Crystal & Symmetry & expt. & Theory & Formation energy [eV/atom] \\
\hline
Sc8ZrN6 & R-3 & - & r2SCAN meta-GGA & -1.73 \\
cubic antiperovskite Ca3GeO & Pm-3m & - & r2SCAN meta-GGA & -1.74 \\
TlAs3O8 & No. 15 & - & HSE06 hybrid DFT & -1.16 \\
InSn16(BF4)7F28 & No. 8 & - & r2SCAN+rVV10 & -2.70 \\
Li2Co3NbO8 & No. 166 & - & r2SCAN+rVV10 & -1.96 \\
CoV2Se4 & No. 12 & - & r2SCAN meta-GGA & -0.79 \\
Zr2Cu2Ga3 & No. 63 & - & r2SCAN meta-GGA & -0.51 \\
CaCoN & No. 131 & - & r2SCAN meta-GGA & -0.71 \\
Zn8Ge8Sb15As & C2 & - & HSEsol & -0.05 \\
LaAuAs2 & No. 42 & - & r2SCAN meta-GGA & -0.92 \\
Co23Rh24PtAs24 & No. 6 & - & r2SCAN meta-GGA & -0.25 \\
CsK2Sc(PO4)2 & No. 164 & - & r2SCAN+rVV10 & -2.85 \\
Dy3CoGe3 & C2/m & - & r2SCAN meta-GGA & -0.85 \\
wurtzite-derived Mg2SbN3 & - & - & r2SCAN meta-GGA & -0.53 \\
Cs2(NO2)(NO3) & Ima2 & - & r2SCAN+rVV10 & -1.09 \\
Sr7CaTi6Ir2O24 & No. 3 & - & HSE06 hybrid DFT & -2.87 \\
MgAs2O6 & No. 162 & - & r2SCAN+U & -1.87 \\
GaHf6N4 & No. 63 & - & r2SCAN meta-GGA & -1.50 \\
Er4CuS3 & Cmmm & - & r2SCAN meta-GGA & -1.74 \\
Sr16Y8Ta7NbO48 & No. 87 & - & r2SCAN meta-GGA & -3.45 \\
Lu5NiPb3 & P-62m & - & r2SCAN+rVV10 & -0.57 \\
CrZr15O32 & P1 & - & r2SCAN0 & -3.68 \\
NdZnSbO & No. 129 & - & r2SCAN meta-GGA & -1.86 \\
AgCdInSe3 & No. 8 & - & r2SCAN+rVV10 & -0.56 \\
tetragonal dimanganese antimonide & - & formation enthalpy -27.6 kJ/mol, or -0.09535 eV/atom (powder, 298 K, high-temperature direct synthesis calorimetry) & r2SCAN meta-GGA & -0.17 \\
In3AsP2 & No. 9 & - & r2SCAN+rVV10 & -0.35 \\
tetragonal pentamolybdenum trisilicide & No. 140 & formation enthalpy -310.2 kJ/mol, or -0.4019 eV/atom (298 K) & DFT (PBEsol) & -0.46 \\
Co2P5O16 & No. 13 & - & r2SCAN meta-GGA & -1.98 \\
Mg6Ni & No. 63 & - & r2SCAN meta-GGA & -0.03 \\
strontium lutetium oxide & No. 63 & - & r2SCAN meta-GGA & -3.59 \\
CoGa4 & No. 229 & - & r2SCAN meta-GGA & -0.08 \\
Pt5Se8 & No. 216 & - & r2SCAN meta-GGA & -0.38 \\